Computed values

GW (G0W0 from PBEsol) predicts that GeSSeSn [Pm, #6] has a theoretical direct band gap of 1.257 eV.
HSE06@PBE gives Pb2InNbO6 [Amm2] a theoretical direct band gap of 3.918 eV.
r²SCAN gives KNO2 [Imm2, #44] a theoretical direct band gap of 2.990 eV.
GW (G0W0 from PBE) gives the potassium fluoride KF [Fm-3m, #225] a theoretical direct band gap of 10.30 eV. In experiments on KF (Fm-3m), the band gap is 11.0 eV.
GW (G0W0 from PBE) predicts that Ga3AlN4 [P-43m] has a theoretical direct band gap of 3.657 eV. In experiments on Ga3AlN4 (alloy, P63mc), the band gap is 3.95 eV (film, 106 nm, 300 K, spectroscopic ellipsometry).
GW (G0W0 from PBE) predicts that the indium aluminum arsenide In2AlAs3 [P3m1, #156] (under uniaxial strain of -3% in the [1-100] direction, other dimensions fixed) has a theoretical direct band gap of 0.834 eV.
PBE gives Sc2O2Se [I4/mmm] a theoretical direct band gap of 1.987 eV.
HSEsol predicts that MgPb5Se3Te3 [P3m1, #156] has a theoretical direct band gap of 1.499 eV.